DFT results

At the r²SCAN level, VCuCl2F in C2/m, #12 (under 6 GPa) shows a cell volume per atom of 16.2 Å³ per atom.
In the lab, CdTe (F-43m) shows a volume of 34.01 Å³/atom (diffraction). According to WC, wurtzite CdTe in P6_3mc, #186 has a cell volume per atom of 33.9 Å³ per atom.
At the PET-MAD-S 1.6 (machine-learned potential) level, Si2CGe in P3m1 (at 6 GPa) shows a cell volume per atom of 14.4 Å³ per atom.
At the SevenNet-0+D3(BJ) (machine-learned potential) level, In4GaAl2P7 in R3m (-3% uniaxial strain along [11-20]) shows a cell volume per atom of 22.8 Å³ per atom.
According to LDA, Ti3Pt2CuAl6 in Imm2, #44 (+3% (010) biaxial strain) has a cell volume per atom of 15.0 Å³ per atom.
At the PBE level, Pt2GeSi in Pmn21 shows a cell volume per atom of 16.1 Å³ per atom.
According to PBE, CuZn2O3 in C2 (remark: doubtful) has a cell volume per atom of 12.2 Å³ per atom.
In the lab, AlF3 (R-3c) shows a volume of 10.90 Å³/atom (diffraction). At the PET-MAD-S 1.6 (machine-learned potential) level, AlF3 in Pm-3m shows a cell volume per atom of 11.7 Å³ per atom.